Simulation summary

Within r2SCAN meta-GGA, FrRaBiThO6 (space group P4/nmm, no. 129) is found to have a cell volume per atom of 17.5 Å3/atom. cubic Laves phase GdRh2 was studied in r2SCAN meta-GGA, where its cell volume per atom equals 17.7 Å3/atom. Within HSE06 hybrid DFT, Cs3Cu3P2 (space group R-3m, no. 166) is found to have a cell volume per atom of 29.5 Å3/atom. MnU2N3 (space group Immm, no. 71) was studied in r2SCAN meta-GGA, where its cell volume per atom equals 12.9 Å3/atom. TaSbO4 (space group Pna21) was studied in r2SCAN meta-GGA, where its cell volume per atom equals 13.6 Å3/atom. When TaSbO4 (Pnna) is measured, the volume is 13.37 Å³/atom (diffraction). RbAgUSe3 (space group Cmcm, no. 63) was studied in GGA-PBE, where its cell volume per atom equals 29.9 Å3/atom. Experimentally, RbAgUSe3 (Cmcm) has a volume of 28.27 Å³/atom (153 K, diffraction). Within r2SCAN meta-GGA, MnAg4O2 (space group R-3m, no. 166) is found to have a cell volume per atom of 14.3 Å3/atom. Li2Ni2TeO6 (space group C2) was studied in r2SCAN+U, where its cell volume per atom equals 10.3 Å3/atom.